At the r²SCAN level, CoGdSi [Pnma] shows a formation energy of -0.60 eV per atom.
At the r²SCAN level, SnCdCu2TeS3 [Cm] shows a formation energy of -0.44 eV per atom.
At the r²SCAN level, the (10-1) surface of InB3O6 [C2] shows a surface energy of 0.83 J/m².
According to r²SCAN, BiDyBa2O6 [C2/m] has a density of 7.76 g/cm³ and an energy above competing phases of -92 meV/atom.
At the HSE level, Mo12VIn11O48 [Cmmm] shows a formation energy of -1.80 eV per atom.
At the r²SCAN level, K2GeOS2 [Cmc2_1] shows a net magnetic moment of 0.00 μB per atom.
According to r²SCAN, the (150) surface of CuLa [Cmcm] has a work function of 2.70 eV.
According to HSE, ZrCuNaSe3 [Pnma] has a calculated band gap of 1.00 eV. Measurements on it find a band gap of 1.0 eV (powder, diffuse reflectance).